Simulation summary

At the DFT-PBE level, Al2 C4 Mo3 Nb3 (space group P-3m1, No. 164) shows a mean atomic volume of 13.0 Å³ per atom.

At the LAK level, bcc iron (remark: doubtful) shows a mean atomic volume of 12.6 Å³ per atom. In experiments on Fe (Im-3m), the volume is 11.73 Å³/atom (diffraction).

According to SevenNet-l3i5 (machine-learned potential), Al1 As4 Ga3 (space group P3m1, No. 156) has a mean atomic volume of 23.8 Å³ per atom.

At the DFT-PBEsol level, fluorite-type cobalt disilicide (space group Fm-3m, No. 225) (+2.4% (001) biaxial strain) shows a mean atomic volume of 12.8 Å³ per atom. Experimentally, unstrained CoSi2 (Fm-3m) has a volume of 12.87 Å³/atom (diffraction).

At the PET-OMAD-S (machine-learned potential) level, Hf2 N3 Ti1 (space group C2/m, No. 12) (ε_[001] = +1.2%, uniaxial) shows a mean atomic volume of 10.8 Å³ per atom.

At the DFT-PBEsol level, CoPtNi2Si4 (space group Pm) (+1% uniaxial strain along [001]) shows a mean atomic volume of 12.5 Å³ per atom.

According to DFT-PBE, Hf1 Si4 Ti2 W1 (space group Pm, No. 6) has a mean atomic volume of 15.3 Å³ per atom.

According to GFN1-xTB (tight binding), Al1 As2 Ga1 (space group Cm, No. 8) (ε_[100] = +0.8%, uniaxial) has a mean atomic volume of 22.9 Å³ per atom.

According to r²SCAN+D3(BJ), α-BeCl2 (space group Ibam) (-1% biaxial strain in the (100) plane) has a mean atomic volume of 21.6 Å³ per atom. Measurements on unstrained BeCl2 (Ibam) find a volume of 22.58 Å³/atom (diffraction).

At the DFT (LDA) level, Nb1 P2 Ta1 (space group Imm2, No. 44) shows a mean atomic volume of 15.3 Å³ per atom.

At the Stillinger-Weber (force field) level, CdZn2S3 (space group P3m1) (-3.6% uniaxial strain along [1-100]) shows a mean atomic volume of 21.0 Å³ per atom.

At the DFT-PBEsol level, Cr1 Hf1 N3 V1 (space group I4mm, No. 107) (remark: doubtful) shows a mean atomic volume of 9.7 Å³ per atom.